Mn2Ir2Co2GaSi (P-4m2) was studied in HSE03, where its net magnetization equals 1.21 μB per atom. Within rMGGAC, Ruddlesden-Popper Sr2MoO4 (uniaxially strained by +2% along [001]) is found to have a density of states N(E) averaged over approximately EF ± 0.2 eV of 0.301 states/eV per atom. ordered Hg0.5Zn0.5S0.5Se0.5 (No. 10) was studied in PET-OMat-S (machine-learned potential), where its mean atomic volume equals 20.8 Å3/atom. Within hybrid DFT (HSE06), NaLi3Nb4O12 (Im-3m) is found to have a calculated minimum vertical band gap of 3.058 eV. Hf2Ta3Sb4 (No. 8) was studied in DFT-PBEsol, where its density of states N(E) averaged over approximately EF ± 0.2 eV equals 0.570 states/eV per atom. Within DFT (r2SCAN), TiTaCo6 (Fm-3m) is found to have a ΔHf of -0.08 eV atom⁻¹. orthorhombic La2CuO4 (under +0.75% shear between [001] and [100]) was studied in DFT-PBEsol, where its calculated band-gap energy equals 0.00 eV. WTa2S4Se2 (No. 156) was studied in mBEEF, where its density of states N(E) averaged over approximately EF ± 0.2 eV equals 0.581 states/eV per atom. Within PET-OMat-S (machine-learned potential), epsilon-Ti2N (P42/mnm) (+4.5% shear strain between [110] and [001]) is found to have a strain-induced change in total energy of 10.55 meV atom⁻¹ and a shear component of the stress tensor of 6.142 GPa. Within DFT-PBEsol, NiAgAl5 (R3m) is found to have a density of states N(E) averaged over approximately EF ± 0.2 eV of 0.409 states/eV per atom. Within hybrid DFT (HSE06), W4Ni3 (No. 191) is found to have a calculated band-gap energy of 0.00 eV. BaNb5O8 (No. 83) (biaxially strained by +0.75% in the (001) plane) was studied in PBEsol+DMFT, where its calculated band-gap energy equals 0.00 eV. Cs2SiF6 (No. 225) was studied in DFT-PBEsol, where its lowest zone-center optical phonon frequency (negative if imaginary) equals 61.07 cm⁻¹, its average ε∞ equals 2.055, its orientationally averaged refractive index in the long-wavelength limit equals 1.433 and its Δn (ne − no) equals 0.000. When it is measured, the refractive index is 1.38 (at 589.3 nm). Pb5Si4C3 (No. 6) (external pressure of 0.5 GPa) was studied in hybrid DFT (HSE06), where its density of states N(E) averaged over approximately EF ± 0.4 eV equals 0.199 states/eV per atom. Nb (Pm-3n) was studied in DFT-PBEsol, where its mean atomic volume equals 18.0 Å3/atom. Measurements on Nb (Im-3m) find a volume of 18.56 Å³/atom (diffraction). Ge2Ga2S5 (No. 164) (under biaxial strain of -3.6% in the (0001) plane, other dimensions fixed) was studied in r²SCAN+rVV10, where its average nearest-neighbor distance ⟨dNN⟩ equals 2.462 Å, its distance from sulfur to the closest atom in its first coordination shell equals 2.317 Å and its longest center-to-vertex distance in the S coordination polyhedron equals 2.637 Å.